Calculations on HfTiNiW3 (space group R3m) with DFT-r2SCAN yield a calculated bandgap energy of 0.0 eV.
Calculations on O1 Pb1 (space group Pnma, #62) (at 3 GPa) with EV93 yield a calculated bandgap energy of 1.8 eV. Experiment gives O1 Pb1 (tetragonal alpha-O1 Pb1, P4/nmm) at ambient pressure a band gap of 1.9 eV (optical measurement).
Calculations on Bi1 Cd1 Li2 Mg1 Sb1 (space group Pmm2, #25) (+1.8% shear strain between [001] and [100]) with r2SCAN+SOC yield a calculated bandgap energy of 0.4 eV.
Calculations on BaNiSn3 (space group I4mm) (-2% biaxial strain in the (001) plane) with DFT-HSE06 yield a calculated bandgap energy of 0.0 eV.
Calculations on O8 Pb1 Si1 Sn2 (space group C2/m, #12) with HSE12s yield a calculated bandgap energy of 2.3 eV.
Calculations on Cd1 Mg5 Se3 Te3 (space group Pmm2, #25) with DFT-HSE06 yield a calculated bandgap energy of 0.5 eV.
Calculations on LuAlNb2O8 (space group Cm) with PBEsol+DMFT yield a calculated bandgap energy of 4.3 eV.
With HISS+SOC, we obtain for BaSrSn2Te4 (space group P2/m) a calculated bandgap energy of 1.7 eV.